Simulation summary

compound	space group	case	theory	calculated E_g^dir [eV]	measured
Pb2ZnS3	P3m1	-	GW (G₀W₀@PBE)	2.117	-
YAlO3	R-3c	ε_biax = -0.5% in the (0001) plane	DFT (PBE)	5.203	-
alpha-Bi2O3	P21/c	+3% biaxial strain parallel to (010), zero out-of-plane strain	AM05	2.559	unstrained Bi2O3 (β, tetragonal, P-421c): band gap 2.58 eV
TiSi2O6	C222	-	GLLB-SC	6.847	-
ordered Sc0.75In0.25N	Cmmm	uniaxial strain ε = +2% along [001]	GW (G₀W₀@PBE)	1.652	-
Sc2InGa2N5	R3m	-	AM05	2.027	-
Pb3ZrTi2O9	Pm	-	DFT-LDA	2.268	-
Sr3ReH7	P63/mmc	uniaxial strain ε = -1.5% along [0001]	HSE06@PBE	1.849	-
MgSiO3	R3c	uniaxial strain ε = -0.8% along [1-100]	revPBE	4.992	unstrained MgSiO3 (enstatite, Pbca): band gap 8.8 eV (300 K, normal-incidence specular reflectance)
InS	P63/mmc	-	GW (G₀W₀@PBE)	1.480	InS (β, orthorhombic): smallest direct gap 2.58 eV
LaOI	P4/nmm	-	DFT (PBE)	3.255	band gap 4.82 eV (powder, diffuse reflectance)
beta-Si3N4	-	P63 starting geometry	HSE06@PBE	6.038	Si3N4 (cubic spinel, Fd-3m): band gap 4.8 eV (powder, soft X-ray absorption and emission spectroscopy)